How well do first-principles methods describe vacancy-ordered double perovskite Rb2PtCl6?

Volume. Calculations give 30.73 Å³/atom with RPBE, 29.76 Å³/atom with PET-OMat-S (machine-learned potential), 26.61 Å³/atom with WC, 24.17 Å³/atom with DFT (LDA), 28.96 Å³/atom with hybrid DFT (HSE06), 30.49 Å³/atom with TPSS, 26.81 Å³/atom with r2SCAN+D3(BJ)-ATM, 27.56 Å³/atom with DFT (r2SCAN), 27.13 Å³/atom with HSEsol, 28.98 Å³/atom with vdW-DF2, 29.17 Å³/atom with CHGNet 0.3.0 (machine-learned potential), 26.82 Å³/atom with DFT-PBEsol, 29.77 Å³/atom with DFT-PBE and 26.53 Å³/atom with rev-vdW-DF2. Measurements give 26.81 Å³/atom (diffraction) and 26.82 Å³/atom (diffraction).

Density. Calculations give 3.873 g/cm³ with DFT (r2SCAN), 3.94 g/cm³ with HSEsol, 3.981 g/cm³ with DFT-PBEsol, 3.58 g/cm³ with DFT-PBE and 3.68 g/cm³ with hybrid DFT (HSE06). In the lab it is 3.94 g/cm³ (cubic, 291 K) and 3.86 g/cm³.

Lattice constant a. Calculations give 10.14 Å with hybrid DFT (HSE06), 9.884 Å with DFT-PBEsol, 10.22 Å with DFT-PBE and 9.975 Å with DFT (r2SCAN). In the lab it is 9.9 Å (K2PtCl6 type (J1_1)), 9.901 Å (cubic) and 9.88 Å (K2PtCl6 type).